First-principles data

[LDA+U] NiC2N2Se2 (C2/m): calculated energy band gap = 1.00 eV
[DFT-HSE06] W2AlGaS8 (Cm), +2.25% shear, axes [010] and [100]: calculated energy band gap = 0.48 eV
[LAK] InAl4N5 (Imm2), biaxially strained by -3% in the (001) plane: calculated energy band gap = 3.03 eV [expt.: Al0.8In0.2N (alloy, P63mc): band gap 4.44 eV (film, in the basal plane, 300 K, spectroscopic ellipsometry)]
[HISS] HfC2 (P6/mmm): calculated energy band gap = 0.00 eV
[DFT-PBEsol] CsRbHOF (Cm): calculated energy band gap = 3.15 eV
[DFT-HSE06] Zr2AgZn (P4/mmm): calculated energy band gap = 0.00 eV
[RS-DDH] NaSrAt3 (P63/mmc), under an applied pressure of 3 GPa: calculated energy band gap = 2.91 eV
[HISS] LaLuInF7 (Amm2): calculated energy band gap = 5.33 eV
[WC] HfV2C2 (Immm): calculated energy band gap = 0.00 eV
[DFT-r2SCAN] InAl3P4 (P-4m2), under an applied pressure of 2 GPa: calculated energy band gap = 1.82 eV
[DFT-HSE06] ScRuCo2C (P4/mmm), +2% biaxial strain in the (001) plane, other dimensions held: calculated energy band gap = 0.00 eV
[DFT-HSE06] Lu6SeS12 (R-3): calculated energy band gap = 0.00 eV
[DFT-HSE06] Mo2S3Se (Imm2): calculated energy band gap = 0.00 eV [expt.: Mo2S3Se (alloy, P63/mmc): optical gap 1.79 eV (1 layer, photoluminescence)]
[DFT-PBEsol] InGa4AlAs6 (P3m1): calculated energy band gap = 0.16 eV
[DFT-HSE06] InAl3As4 (I-42m), lattice fixed to that of InAl3P4: calculated energy band gap = 2.01 eV
[HISS+SOC] InAl4N2P3 (R3m): calculated energy band gap = 1.12 eV